Calculated properties

[PBEsol] SrCu2O3 (Cmmm): density of states within about 0.2 eV of the Fermi energy = 0.312 states/eV per atom
[rSCAN] ordered Sn0.25Si0.25Ge0.5 (P-4m2), ε_[100] = -1%, uniaxial: strain energy per atom = 0.956 meV/atom, uniaxial normal stress (compression negative) = -1.242 GPa
[PBE+U] cobalt ferrite (Fd-3m): magnetization M = 1.86 μ_B/atom [observed: saturation moment per atom 0.529 μB (spinel, 0 K)]
[PBEsol] PtMg2 (Fm-3m) (remark: without LO-TO splitting): highest phonon wavenumber at q = 0 (without LO–TO splitting) = 280 cm-1
[PBE] ordered Mg0.2Zn0.8S0.8Se0.2 (R3m), ε = +4.5% along [0001], all other strain components zero: hole conductivity effective mass (directional harmonic mean) = 0.569 m_0, strain energy per atom = 15.16 meV/atom, uniaxial normal stress (compression negative) = 5.038 GPa
[PBE] Y12Co6In (Im-3): atomic volume = 23.9 Å3/atom
[GLLB-SC] B4SbP3 (P-43m), (110)-plane biaxial strain: +1%: theoretical bandgap = 1.28 eV
[PET-OMat-S (machine-learned potential)] ordered AlP0.5Sb0.5 (P-4m2): C44 = 43.43 GPa, Poisson's ratio (Voigt–Reuss–Hill average) = 0.264, estimated Vickers hardness (empirical correlation) = 5.302 GPa, speed of sound (longitudinal, polycrystalline) = 5.670 km s⁻¹, transverse wave speed c_T in a polycrystalline solid = 3.211 km s⁻¹, Debye temperature Θ_D from the average sound velocity = 362.6 K
[PBE] WRuIr2O8 (Pmmm), (001)-plane biaxial strain: -1.5%: a = 3.079 Å, length of lattice vector b = 6.385 Å, c-axis lattice parameter = 6.617 Å, ρ_calc = 10.18 g/cm³, average nearest-neighbor distance = 1.963 Å, smallest first-neighbour distance of ruthenium = 1.933 Å
[GFN1-xTB (tight binding)] RuNi3Si8 (Cmmm): lowest ω_opt(Γ) (< 0 if imaginary) = -99.62 cm-1
[r2SCAN] Zn3S2Se (P3m1), (0001)-plane biaxial strain: +4.5%: average electron effective mass = 0.16 m_0
[PBE+U] Sr2MnSi2O7 melilite: a = 8.227 Å, c-axis lattice parameter = 5.228 Å [observed: a = 8.132, c = 5.159 Å (295 K, powder XRD)]
[HSE06@PBE] Pb4HgSnS6 (P-3m1): theoretical smallest valence-to-conduction band gap at the same k-point = 0.707 eV
[revPBE] ordered Zr0.5Ti0.5S2 (I-4m2): theoretical bandgap = 0.00 eV
[PBE+D3(BJ)] ordered In0.5Ga0.5S0.5Se0.5 (P-6m2), ε = -3% along [1-100], all other strain components zero: theoretical smallest valence-to-conduction band gap at the same k-point = 0.835 eV
[PET-OMAD-S (machine-learned potential)] GaB4N3P2 (R3m): C44 = 126.9 GPa